Within PBE, YScPb in I4/mmm (-2.25% biaxial strain in the (001) plane) is found to have a calculated energy gap of 0.00 eV.
trigonal WMoS3Te in P3m1 was studied in PBE+D3(BJ), where its calculated energy gap equals 0.23 eV.
In experiments on unstrained ZrTiO4 (alloy, Pbcn), the band gap is 3.65 eV (diffuse reflectance at room temperature). Within PBEsol, tetragonal ZrTiO4 (zirconium titanate) in I-4m2 (+1% uniaxial strain along [110], other dimensions held) is found to have a calculated energy gap of 2.19 eV.
tetragonal TiNbCo3Al3 in P-4m2 was studied in PET-OMat-S (machine-learned potential) (remark: without LO-TO splitting), where its highest-frequency Γ mode without LO–TO splitting equals 405 cm-1.
Within RPBE, Ga2Al3P5 in I-4m2 (at 6 GPa) is found to have a calculated energy gap of 1.56 eV.
Within PET-OMAD-S (machine-learned potential), monoclinic Zn3GeSSe2Te in Pm is found to have a lowest Γ-point phonon frequency excluding acoustic modes (imaginary reported as negative) of 42.55 cm-1.
In experiments on SnTe (Fm-3m), the volume is 31.11 Å³/atom (diffraction). rhombohedral tin(II) telluride was studied in PBEsol, where its cell volume per atom equals 30.9 Å³/atom.
Within RPBE, a sheet of TaWS3Se (-1% uniaxial strain in its plane, at right angles to a shortest lattice vector) (remark: doubtful) is found to have a vacuum work function of 5.45 eV.
rhombohedral BaAl2PbO6 in R32 was studied in SevenNet-l3i5+D3(BJ) (machine-learned potential), where its cell volume per atom equals 11.4 Å³/atom.
eta-AuSn4 in Ccce was studied in PBEsol, where its average DOS within approximately ±0.2 eV of the Fermi level equals 0.443 states/eV per atom.
Within rSCAN, a two-dimensional (2D) nanosheet of GeSb2Te4 (GST124) (-2% biaxial strain in its plane) is found to have a strain energy per atom of 7.279 meV/atom and an average in-plane stress (tensile positive) of -2.664 N/m.
Within PBE0, trigonal AuSbO2 in P3m1 is found to have a calculated energy gap of 2.99 eV.
Within r2SCAN+rVV10, RuCo3PtSi10 in Cm (at 12 GPa) is found to have an average DOS within approximately ±0.4 eV of the Fermi level of 0.215 states/eV per atom.
monoclinic Pd3Rh3SbBi5 in Cm was studied in LDA (remark: doubtful: it includes the strain energy of another functional's geometry), where its E_form equals -0.18 eV atom⁻¹.
Ni3Ta2O8 in P-1 was studied in PBE+U, where its magnetization M equals 0.46 μB per atom.
Experimentally, PtSn2 (Fm-3m) has a volume of 22.25 Å³/atom (diffraction). Within MS2, fluorite-type PtSn2 is found to have a cell volume per atom of 22.1 Å³/atom.
As measured, Fe3Ge (P63/mmc) has a net moment of 1.64 μB/atom (give or take 0.09, at 5 K, by vibrating-sample magnetometry, on a polycrystal). D019 Fe3Ge in P63/mmc was studied in PBEsol, where its magnetization M equals 1.55 μB per atom.
GeS in R3m was studied in LDA, where its lowest Γ-point phonon frequency excluding acoustic modes (imaginary reported as negative) equals 75.19 cm-1.
Within PET-MAD-S 1.6 (machine-learned potential), 4H-germanium (+3% biaxial strain in the (10-10) plane) is found to have a lowest Γ-point phonon frequency excluding acoustic modes (imaginary reported as negative) of 49.88 cm-1.
orthorhombic ZnB2CSi in Pmn21 (+1.2% uniaxial strain along [100]) was studied in PBEsol, where its longest Si bond length in the first coordination shell equals 2.102 Å and its mean strain normal to the load axis equals -0.164 %.
Within LDA, Hf8Al2C3N3 in P3m1 is found to have an average DOS within approximately ±0.4 eV of the Fermi level of 0.325 states/eV per atom.
CoPtSi2 in Pmn21 was studied in PW91 (remark: doubtful: it includes the strain energy of another functional's geometry), where its E_form equals -0.57 eV atom⁻¹.
A two-dimensional (2D) nanosheet of HfZrO4 (HZO) (-1% uniaxial strain in its plane, at right angles to a shortest lattice vector) was studied in PBE, where its valence band maximum below the vacuum level equals 7.86 eV.
trigonal NbTi2Mo3N6 in P3m1 (at 7.5 GPa) was studied in PBE, where its cell volume per atom equals 9.8 Å³/atom.